DFT results

According to EAM (force field), ordered W0.5Mo0.5 (Imma) has an atomic volume of 15.9 Å3/atom.
At the PBE level, Li2GeO3 (Cmc21) (+1% biaxial strain in the (010) plane) shows an atomic volume of 11.2 Å3/atom. Experiment gives unstrained Li2GeO3 (Cmc21) a volume of 10.66 Å³/atom (diffraction).
According to PBEsol, Nb6As5P (C2) (+3% biaxial strain parallel to (001)) has an atomic volume of 17.7 Å3/atom.
At the PET-MAD-S 1.6+D3(BJ) (machine-learned potential) level, HfBaN2 (R3m) (-2.4% biaxial strain parallel to (0001)) shows an atomic volume of 18.6 Å3/atom.